{"compound": "hexagonal Pt3ZnB", "space_group": "P-62m, No. 189", "method": "r2SCAN", "volume per atom [Å³/atom]": 14}
{"compound": "Ti3VN4", "space_group": "Pm-3m", "method": "r2SCAN", "volume per atom [Å³/atom]": 9}
{"compound": "monoclinic LaBiO4", "space_group": "C2/c, No. 15", "method": "r2SCAN", "volume per atom [Å³/atom]": 15}
{"compound": "trigonal Lu2CH2", "space_group": "P-3m1, No. 164", "method": "r2SCAN", "volume per atom [Å³/atom]": 12}
{"compound": "trigonal AgGaS2", "space_group": "P3m1, No. 156", "method": "r2SCAN", "volume per atom [Å³/atom]": 19, "measured": "AgGaS2 (I-42d): volume 21.15 Å³/atom (diffraction)"}
{"compound": "triclinic La36TaW5O72", "space_group": "P-1, No. 2", "method": "r2SCAN", "volume per atom [Å³/atom]": 16}
{"compound": "tetragonal Ti2NbO6", "space_group": "P4_2/mnm, No. 136", "method": "r2SCAN", "volume per atom [Å³/atom]": 11}
{"compound": "cubic Ti3Ga2N", "space_group": "P4_132, No. 213", "method": "r2SCAN", "volume per atom [Å³/atom]": 13}
{"compound": "tetragonal TbNi2B2C", "space_group": "I4/mmm, No. 139", "method": "r2SCAN", "volume per atom [Å³/atom]": 11, "measured": "volume 10.96 Å³/atom (diffraction)"}
{"compound": "Mg2SnGeP4", "space_group": "I-4", "method": "r2SCAN+rVV10", "volume per atom [Å³/atom]": 23}
{"compound": "hexagonal TaW7Se16", "space_group": "P-6m2, No. 187", "method": "r2SCAN+rVV10", "volume per atom [Å³/atom]": 21}
{"compound": "orthorhombic YPd3Al2", "space_group": "Imma, No. 74", "method": "r2SCAN+rVV10", "volume per atom [Å³/atom]": 17}
{"compound": "tetragonal ordered Al2SiTe0.9375S0.0625", "space_group": "P-4, No. 81", "method": "HSEsol", "volume per atom [Å³/atom]": 26}
{"compound": "Ga8Ta7VF48", "space_group": "P1", "method": "r2SCAN", "volume per atom [Å³/atom]": 17}
{"compound": "monoclinic Be35MoSe36", "space_group": "Cm, No. 8", "method": "r2SCAN", "volume per atom [Å³/atom]": 18}
{"compound": "HgCd2Te2Se", "space_group": "Cmc21", "method": "r2SCAN+rVV10", "volume per atom [Å³/atom]": 33}
{"compound": "lanarkite-type Pb2MoO5", "method": "r2SCAN+rVV10", "volume per atom [Å³/atom]": 17, "measured": "volume 16.98 Å³/atom (diffraction)"}
{"compound": "orthorhombic Cu6InGe", "space_group": "Pmm2, No. 25", "method": "PBEsol", "volume per atom [Å³/atom]": 13}
{"compound": "rhombohedral ordered Cd0.75Zn0.25Se0.9375S0.0625", "space_group": "R3m, No. 160", "method": "r2SCAN+rVV10", "volume per atom [Å³/atom]": 27}
{"compound": "orthorhombic Pt5Cu2Si", "space_group": "Pbam, No. 55", "method": "r2SCAN", "volume per atom [Å³/atom]": 14}
{"compound": "KCuSe", "space_group": "P63/mmc", "method": "r2SCAN", "volume per atom [Å³/atom]": 24, "measured": "volume 24.06 Å³/atom (diffraction)"}
{"compound": "monoclinic Ca7MgZn8O16", "space_group": "Cm, No. 8", "method": "r2SCANh", "volume per atom [Å³/atom]": 12}
{"compound": "triclinic NaCa3Al5SiO13", "space_group": "P1, No. 1", "method": "r2SCAN", "volume per atom [Å³/atom]": 15}
{"compound": "cubic Ca6BiO8", "space_group": "Fm-3m, No. 225", "method": "r2SCAN", "volume per atom [Å³/atom]": 15}